Crystal; Symmetry; System; measured; Functional; Remark; Result
manganese copper silicide (Mn7CuSi13); Cc; gap: own, wavelength: 2000, thickness: 500; -; r²SCAN with independent particles and r²SCAN's gap, at 2000 nm; -; "refractive index at 2000 nm, if that lies below the direct gap 5.42; birefringence at 2000 nm, if that lies below the direct gap 0.385"
PbDy2Si2S8; C2/c; -; -; r2SCAN meta-GGA; 4f moments left out; net moment 0.0 μB per atom
TlHCl2; I4/mcm; -; -; r²SCAN+rVV10; -; "density 4.85 g/cm³; energy above competing phases -5 meV/atom; cohesive energy 2.76 eV/atom"
mercury hafnium fluoride (Hg2HfF6); R3m; -; -; r²SCAN, static, by perturbation theory; -; "powder's static d 7.19 pm/V; static d for like polarisations in the best direction 14.30 pm/V"
lanthanum actinium bismuth telluride (LaAc2Bi3Te2); I4/mmm; wavelength: 633, thickness: 10; -; PBEsol, for the best-conducting or the mean polarisation; -; energy of the lowest plasmon for the best-conducting or the mean polarisation 10.73 eV
magnesium aluminum silicide (MgAlSi); Pnma; -; -; r2SCAN meta-GGA; -; "share of sunlight that a flat surface absorbs 33 %; plasmonic quality −ε1/ε2 at 300 nm 1.34; reflectance at 300 nm 75 %; transmittance of daylight through a film 10 nm thick 18 %"
MgPtSn; P63mc; -; -; r2SCAN meta-GGA; -; "density 9.35 g/cm³; energy above competing phases 142 meV/atom; cohesive energy 4.14 eV/atom; states at Fermi level 0.34 per eV per atom"
KBrCl4; I4/mcm; -; -; r²SCAN+rVV10; -; volume 29 Å³ per atom
InGeTe3; R-3; -; -; HSE06+D3; -; energy of formation -0.2 eV per atom
calcium lead titanium oxide (CaPbTi2O6); Pc; -; -; r²SCAN+rVV10; -; net moment 0.0 μB per atom
NiAs-type IrSn; -; -; volume 19.05 Å³/atom (diffraction); r2SCAN meta-GGA; -; volume 19 Å³ per atom
FeCoP5S; C2/m; -; -; HSE06 hybrid DFT; -; calculated band gap 0.3 eV
HfSeIBr; Pnma; -; -; r²SCAN+rVV10; -; energy above competing phases 10 meV/atom
cesium tetrathiomolybdate; Pnma; -; -; r²SCAN+rVV10; -; net moment 0.0 μB per atom
cadmium metasilicate; R-3c; -; -; a calculation of effective masses (r²SCAN on HSE06's structure, without spin-orbit coupling); -; "hole mass in the lightest direction 1.97 mₑ; hole mass in the heaviest direction 1.98 mₑ; holes' distance to the next band at their edge 0.00 eV; electrons' least distance to the next band, among the states near their edge 1.28 eV; holes' least distance to the next band, among the states near their edge 0.00 eV"
LiSrInF6; P-31c; temperature: 300; -; Boltzmann equation in PET-MAD, on a structure that the potential relaxed and DFT didn't; -; "share of the lattice thermal conductivity that is tunnelling between modes at 300 K by the Boltzmann equation in a learned potential 19 %; share of the heat-carrying phonons' scattering that is by four-phonon collisions at 300 K by the Boltzmann equation in a learned potential 9 %; free path beyond which half of the heat is carried at 300 K by the Boltzmann equation in a learned potential 13.8 nm"
TiGeO3; R-3; -; -; HSE06 hybrid DFT; -; calculated band gap 2.1 eV
sodium zinc arsenide (NaZnAs); P4/nmm; -; -; DFT-LDA; -; "reflectance at 58.4 nm by TDDFT 1.6 %; reflectance at 30.4 nm by TDDFT 0.15 %; depth of absorption at 58.4 nm by TDDFT 39.0 nm; depth of absorption at 30.4 nm by TDDFT 32.7 nm"
Li2Be3Si; P-3; -; -; r2SCAN meta-GGA; -; calculated band gap 0.0 eV
alpha-sodium azide; -; -; -; DFT (PBEsol); without LO-TO splitting; top optical phonon 2175 cm⁻¹
MgGa2Se2S2; R-3m; -; -; r²SCAN+rVV10; -; energy of formation -0.9 eV per atom
SrPt2Ga2; I4/mmm; -; -; r2SCAN meta-GGA; -; "share of sunlight that a flat surface absorbs 32 %; plasmonic quality −ε1/ε2 at 633 nm 0.95; reflectance at 633 nm 69 %; transmittance of daylight through a film 10 nm thick 38 %; contrast of the reflectance between polarisations at 633 nm 6 points; mean ε2 of the transitions between bands from 800 to 2500 nm 27.9"
praseodymium nitride (PrN2); I4/mmm; -; -; r2SCAN meta-GGA; -; "density 6.70 g/cm³; energy above competing phases 193 meV/atom; states at Fermi level 0.55 per eV per atom"
manganese(II) bromide; Pnnm; -; -; r²SCAN+U+rVV10; -; net moment 0.0 μB per atom